Computed values

According to PET-OMat-S (machine-learned potential), SiGe<sub>7</sub> (R3, rhombohedral) has a volume of 21.3 A^3/atom.

At the MACE-MPA-0 (machine-learned potential) level, K3Ta2AsO9 (P-3m1) shows a volume of 12.2 A^3/atom.

At the HSE06+D3(BJ) level, CuBrCl (P2/m, monoclinic) (remark: doubtful) shows a volume of 22.9 A^3/atom.

At the AM05 level, ZnGaSnSb3 (Imm2) shows a volume of 31.3 A^3/atom.

According to PET-OMat-S (machine-learned potential), AuAg<sub>4</sub> (I4/m, tetragonal) (5 GPa) has a volume of 17.0 A^3/atom.

At the r2SCAN meta-GGA level, PrOF (P4/nmm, tetragonal) shows a volume of 13.3 A^3/atom.

At the HSE06 hybrid DFT level, La2Co2NiPtAs4 (C222) (remark: doubtful) shows a volume of 18.4 A^3/atom.

At the MS0 level, FrInSe<sub>2</sub> (R-3m, rhombohedral) shows a volume of 31.6 A^3/atom.

At the r2SCAN meta-GGA level, TaVTi<sub>4</sub>Ga<sub>2</sub> (I4/mmm, tetragonal) ((001)-plane biaxial strain: +1%) shows a volume of 16.1 A^3/atom.

According to PET-OMat-S (machine-learned potential), Hg<sub>4</sub>ZnSe<sub>5</sub> (R3m, rhombohedral) has a volume of 29.3 A^3/atom.

According to HSE06 hybrid DFT, Ca<sub>6</sub>SeTe<sub>2</sub>S<sub>3</sub> (C2, monoclinic) has a volume of 26.7 A^3/atom.

According to DFT (PBEsol), 2H-ScCuO2 (P63/mmc) (at 5 GPa) has a volume of 12.2 A^3/atom. Experimentally, ScCuO2 (P63/mmc) at ambient pressure has a volume of 12.78 Å³/atom (200 K, diffraction).

According to r2SCAN meta-GGA, PtAlO<sub>4</sub> (Cmmm, orthorhombic) has a volume of 9.9 A^3/atom.

At the HISS level, Ti<sub>2</sub>V<sub>2</sub>CN<sub>3</sub> (Cmmm, orthorhombic) shows a volume of 8.9 A^3/atom.

According to DFT-LDA, Al<sub>4</sub>N<sub>2</sub>PAs (I-4, tetragonal) has a volume of 14.6 A^3/atom.

According to MACE-MPA-0+D3(BJ) (machine-learned potential), Ca3MgO4 (Cmmm) (-0.8% uniaxial strain along [001]) has a volume of 12.6 A^3/atom.

At the DFT (PBEsol) level, BaSnZnSb<sub>2</sub> (Cmc2<sub>1</sub>, orthorhombic) (1 GPa) shows a volume of 29.2 A^3/atom.

At the MACE-MPA-0 (machine-learned potential) level, Hf<sub>2</sub>ZrGa<sub>3</sub> (Cmmm, orthorhombic) ((001)-plane biaxial strain: +2.25%) shows a volume of 19.0 A^3/atom.

At the r2SCAN+D3(BJ) level, InGa<sub>3</sub>Te<sub>3</sub>Se (P3m1, trigonal) ((0001)-plane biaxial strain: +1.5%) shows a volume of 30.9 A^3/atom.

At the HISS level, SrLaIr<sub>4</sub>Ge<sub>4</sub> (Cmmm, orthorhombic) shows a volume of 18.4 A^3/atom.

At the HSE06 hybrid DFT level, HfCu<sub>2</sub> (P6/mmm, hexagonal) ((0001)-plane biaxial strain: +1.5%) shows a volume of 15.5 A^3/atom.

At the DFT (PBEsol) level, TiGe (P2<sub>1</sub>/m, monoclinic) shows a volume of 15.6 A^3/atom.

According to DFT-LDA, MgZn<sub>2</sub>S<sub>3</sub> (P6<sub>3</sub>mc, hexagonal) has a volume of 19.9 A^3/atom.

At the DFT (PBEsol) level, Mg<sub>4</sub>ZnO<sub>5</sub> (Immm, orthorhombic) ((010)-plane biaxial strain: -1%) shows a volume of 9.3 A^3/atom.

According to PET-OMAD-S (machine-learned potential), BeMg4S4Te (R3m) has a volume of 22.6 A^3/atom.

At the r2SCAN+rVV10 level, RuAl5 (P-62m) shows a volume of 14.5 A^3/atom.

According to DFT (PBEsol), low-temperature orthorhombic NaCN (Pmmn, orthorhombic) has a volume of 15.7 A^3/atom.

At the r2SCAN+SOC level, TaNbW<sub>2</sub> (P2/m, monoclinic) shows a volume of 16.8 A^3/atom.

At the DFT (PBEsol) level, Li<sub>2</sub>BaSe<sub>2</sub> (I4/mmm, tetragonal) shows a volume of 22.3 A^3/atom.

According to r2SCAN+D3(BJ), ZrSe<sub>2</sub> (P6<sub>3</sub>/mmc, hexagonal) has a volume of 25.6 A^3/atom.

At the DFT (PBEsol) level, Hg<sub>3</sub>S<sub>2</sub>Se (Immm, orthorhombic) shows a volume of 21.1 A^3/atom.

At the PET-OMAD-S (machine-learned potential) level, GeHf<sub>3</sub>O<sub>8</sub> (P2/m, monoclinic) shows a volume of 11.6 A^3/atom.